Simulation summary

Sc3AlN4 (Cmmm), +0.8% biaxial strain in the (001) plane
functional: DFT-PBEsol
cell parameter a: 6.224 Å
b: 8.874 Å
lattice constant c: 3.088 Å
theoretical density: 4.243 g cm⁻³
⟨d_NN⟩: 2.175 Å
distance from scandium to the closest atom in its first coordination shell: 2.192 Å

SrBi2O6 (P-31m)
functional: DFT-PBEsol
cell parameter a: 5.581 Å
lattice constant c: 5.345 Å
theoretical density: 6.929 g cm⁻³
⟨d_NN⟩: 2.170 Å
distance from oxygen to the closest atom in its first coordination shell: 2.123 Å
largest O–ligand distance in the first coordination shell: 2.123 Å
experiment: a = 5.541, c = 5.34 Å (diffraction)

Sn2Pt2S4Te3Se, sheet
functional: DFT-PBEsol
cell parameter a: 7.462 Å
b: 12.92 Å
⟨d_NN⟩: 2.516 Å
thickness t measured between outermost atomic centres: 3.615 Å

Pb2TiSnO6 (I4/mmm)
functional: DFT-PBEsol
cell parameter a: 5.650 Å
lattice constant c: 7.989 Å
theoretical density: 8.815 g cm⁻³
⟨d_NN⟩: 2.136 Å

WMoO6 (P2_1)
functional: DFT-PBEsol
cell parameter a: 3.902 Å
b: 7.442 Å
lattice constant c: 7.602 Å
theoretical density: 5.653 g cm⁻³
⟨d_NN⟩: 1.780 Å
lattice angle β of the conventional cell: 90.08 degrees

SnSi2O6 (C222), +1.2% uniaxial strain along [010]
functional: DFT-PBEsol
cell parameter a: 5.211 Å
b: 9.668 Å
lattice constant c: 5.834 Å
theoretical density: 3.061 g cm⁻³
⟨d_NN⟩: 1.654 Å
distance from silicon to the closest atom in its first coordination shell: 1.616 Å

Cu2NF (P-4m2)
functional: DFT-r2SCAN
cell parameter a: 2.893 Å
lattice constant c: 5.546 Å
theoretical density: 5.728 g cm⁻³
⟨d_NN⟩: 1.938 Å
distance from fluorine to the closest atom in its first coordination shell: 2.151 Å
largest F–ligand distance in the first coordination shell: 2.151 Å

Ti3MoAl8 (Imm2), +1.5% biaxial strain in the (001) plane
functional: DFT-PBEsol
cell parameter a: 3.959 Å
b: 3.982 Å
lattice constant c: 23.80 Å
theoretical density: 4.030 g cm⁻³
⟨d_NN⟩: 2.697 Å
distance from titanium to the closest atom in its first coordination shell: 2.713 Å

SrCaRu2O6 (Amm2), -0.8% uniaxial strain along [001]
functional: DFT-PBEsol
cell parameter a: 7.328 Å
b: 3.185 Å
lattice constant c: 9.736 Å
theoretical density: 6.223 g cm⁻³
⟨d_NN⟩: 2.066 Å
distance from oxygen to the closest atom in its first coordination shell: 1.932 Å

InGa2B2P5 (I-4m2), +1% biaxial strain in the (001) plane
functional: DFT-PBEsol
cell parameter a: 3.613 Å
lattice constant c: 26.64 Å
theoretical density: 4.112 g cm⁻³
⟨d_NN⟩: 2.189 Å
distance from phosphorus to the closest atom in its first coordination shell: 2.081 Å
largest P–ligand distance in the first coordination shell: 2.317 Å

Mn2FeNi3 (Cmmm)
functional: DFT (LDA)
cell parameter a: 3.338 Å
b: 10.13 Å
lattice constant c: 3.583 Å
theoretical density: 9.374 g cm⁻³
⟨d_NN⟩: 2.342 Å

Cd2SbTaAs4 (Pmm2)
functional: DFT-r2SCAN
cell parameter a: 4.241 Å
b: 8.910 Å
lattice constant c: 6.006 Å
theoretical density: 6.053 g cm⁻³
⟨d_NN⟩: 2.562 Å

SrAl2SnO6 (I-42m), at 2 GPa
functional: DFT-r2SCAN
cell parameter a: 5.255 Å
lattice constant c: 7.395 Å
theoretical density: 5.793 g cm⁻³
⟨d_NN⟩: 1.975 Å
distance from oxygen to the closest atom in its first coordination shell: 1.849 Å
largest O–ligand distance in the first coordination shell: 2.096 Å

In2B5AlN8 (P3m1)
functional: DFT-PBE
cell parameter a: 2.862 Å
lattice constant c: 19.64 Å
theoretical density: 5.038 g cm⁻³
⟨d_NN⟩: 1.649 Å
distance from nitrogen to the closest atom in its first coordination shell: 1.479 Å
largest N–ligand distance in the first coordination shell: 1.826 Å

Fe3In2 (R-3m)
functional: DFT-PBEsol
cell parameter a: 5.218 Å
lattice constant c: 19.40 Å
theoretical density: 8.652 g cm⁻³
⟨d_NN⟩: 2.530 Å
distance from iron to the closest atom in its first coordination shell: 2.430 Å
largest Fe–ligand distance in the first coordination shell: 2.802 Å

zinc blende boron monophosphide
functional: DFT-PBEsol
cell parameter a: 4.520 Å
theoretical density: 3.005 g cm⁻³
⟨d_NN⟩: 1.957 Å
experiment: a = 4.54 Å (300 K), density = 2.89 g/cm³

CoCu (P-6m2)
functional: DFT-PBE
cell parameter a: 2.496 Å
lattice constant c: 4.244 Å
theoretical density: 8.880 g cm⁻³
⟨d_NN⟩: 2.496 Å

MgCo5O6 (P3m1), at 8 GPa
functional: DFT-PBE
cell parameter a: 3.168 Å
lattice constant c: 15.41 Å
theoretical density: 5.146 g cm⁻³
⟨d_NN⟩: 1.930 Å
⟨d_NN⟩ (Mg site, 4-fold coordination): 1.929 Å

Cu2CdSnTe4 (I-42m), at 0.5 GPa
functional: DFT-PBEsol
cell parameter a: 6.181 Å
lattice constant c: 12.24 Å
theoretical density: 6.170 g cm⁻³
⟨d_NN⟩: 2.610 Å
distance from tellurium to the closest atom in its first coordination shell: 2.546 Å
largest Te–ligand distance in the first coordination shell: 2.805 Å
experiment: Cu2CdSnTe4 (stannite, I-42m) at ambient pressure: density = 6.127 g/cm³ (300 K, X-ray); Cu2CdSnTe4 (tetragonal, I-42m) at ambient pressure: a = 6.198, c = 12.256 Å

rhombohedral bismuth iron oxide (R3c), -2% uniaxial strain along [0001]
functional: DFT-PBEsol
cell parameter a: 5.565 Å
lattice constant c: 13.36 Å
theoretical density: 8.699 g cm⁻³
⟨d_NN⟩: 2.012 Å
distance from oxygen to the closest atom in its first coordination shell: 1.937 Å
largest O–ligand distance in the first coordination shell: 2.429 Å
experiment: unstrained BiFeO3 (R3c): density = 8.31 g/cm³ (polycrystal, pycnometer); unstrained BiFeO3 (rhombohedral R3c perovskite): a = 5.58, c = 13.9 Å (298 K, hexagonal axes)

Mg2TiSiO6 (R3)
functional: DFT-PBE
cell parameter a: 4.962 Å
lattice constant c: 13.71 Å
theoretical density: 3.760 g cm⁻³
⟨d_NN⟩: 1.872 Å
distance from titanium to the closest atom in its first coordination shell: 1.900 Å
largest Ti–ligand distance in the first coordination shell: 2.066 Å

TaVO5 (I4mm)
functional: DFT-PBE
cell parameter a: 5.137 Å
lattice constant c: 9.216 Å
theoretical density: 4.259 g cm⁻³
⟨d_NN⟩: 1.814 Å

W8SiCN6 (Fmm2), -3% uniaxial strain along [100]
functional: DFT-PBEsol
cell parameter a: 5.640 Å
b: 5.863 Å
lattice constant c: 20.60 Å
theoretical density: 15.55 g cm⁻³
⟨d_NN⟩: 2.183 Å
distance from carbon to the closest atom in its first coordination shell: 2.249 Å

W3MoSi8 (P2/m), +1.5% biaxial strain in the (010) plane
functional: DFT-r2SCAN
cell parameter a: 4.584 Å
b: 4.520 Å
lattice constant c: 7.968 Å
theoretical density: 8.773 g cm⁻³
⟨d_NN⟩: 2.607 Å
distance from molybdenum to the closest atom in its first coordination shell: 2.608 Å

β-quartz silicon(IV) oxide, -3.6% biaxial strain in the (11-20) plane
functional: DFT-PBEsol
cell parameter a: 4.994 Å
lattice constant c: 5.359 Å
theoretical density: 2.497 g cm⁻³
⟨d_NN⟩: 1.602 Å
distance from oxygen to the closest atom in its first coordination shell: 1.599 Å
largest O–ligand distance in the first coordination shell: 1.612 Å
experiment: unstrained SiO2 (high-quartz, P6222): a = 5.038, c = 5.46 Å; unstrained SiO2 (β-quartz, P6222): density = 2.53 g/cm³ (high-temperature phase)

ScCo6InN2 (P4/mmm)
functional: DFT-PBEsol
cell parameter a: 3.784 Å
lattice constant c: 7.583 Å
theoretical density: 8.278 g cm⁻³
⟨d_NN⟩: 2.047 Å

Zn5SeTe4 (Imm2), +2.25% biaxial strain in the (001) plane
functional: DFT-r2SCAN
cell parameter a: 4.360 Å
b: 21.80 Å
lattice constant c: 5.855 Å
theoretical density: 5.469 g cm⁻³
⟨d_NN⟩: 2.588 Å
distance from zinc to the closest atom in its first coordination shell: 2.483 Å

TaNb2VN4 (R3m)
functional: DFT-PBE
cell parameter a: 3.085 Å
lattice constant c: 30.07 Å
theoretical density: 9.524 g cm⁻³
⟨d_NN⟩: 2.160 Å
distance from vanadium to the closest atom in its first coordination shell: 2.076 Å
largest V–ligand distance in the first coordination shell: 2.162 Å

zinc blende aluminium nitride, +0.8% uniaxial strain along [111]
functional: DFT-PBEsol
cell parameter a: 4.386 Å
theoretical density: 3.228 g cm⁻³
⟨d_NN⟩: 1.897 Å
distance from nitrogen to the closest atom in its first coordination shell: 1.897 Å
largest N–ligand distance in the first coordination shell: 1.904 Å
average lateral strain: -0.121 %
experiment: unstrained AlN (wurtzite, P63mc): density = 3.25 g/cm³ (300 K); unstrained AlN (zincblende, F-43m): a = 4.38 Å (metastable polytype)

calcite-type nickelous carbonate
functional: DFT-r2SCAN
cell parameter a: 4.597 Å
lattice constant c: 14.62 Å
theoretical density: 4.420 g cm⁻³
⟨d_NN⟩: 1.445 Å
experiment: a = 4.598, c = 14.723 Å (calcite type, 299 K, X-ray diffraction), density = 4.387 g/cm³ (rhombohedral, 299 K, X-ray cell volume)

WMoIrO9 (P4mm), at 12 GPa
functional: DFT-PBEsol
cell parameter a: 3.712 Å
lattice constant c: 11.13 Å
theoretical density: 6.667 g cm⁻³
⟨d_NN⟩: 1.854 Å
distance from oxygen to the closest atom in its first coordination shell: 1.846 Å
largest O–ligand distance in the first coordination shell: 1.869 Å

GePb3C3Sn (Pm), -2% biaxial strain in the (100) plane
functional: DFT-PBEsol
cell parameter a: 6.869 Å
b: 3.693 Å
lattice constant c: 6.707 Å
theoretical density: 8.738 g cm⁻³
⟨d_NN⟩: 2.288 Å
distance from lead to the closest atom in its first coordination shell: 2.252 Å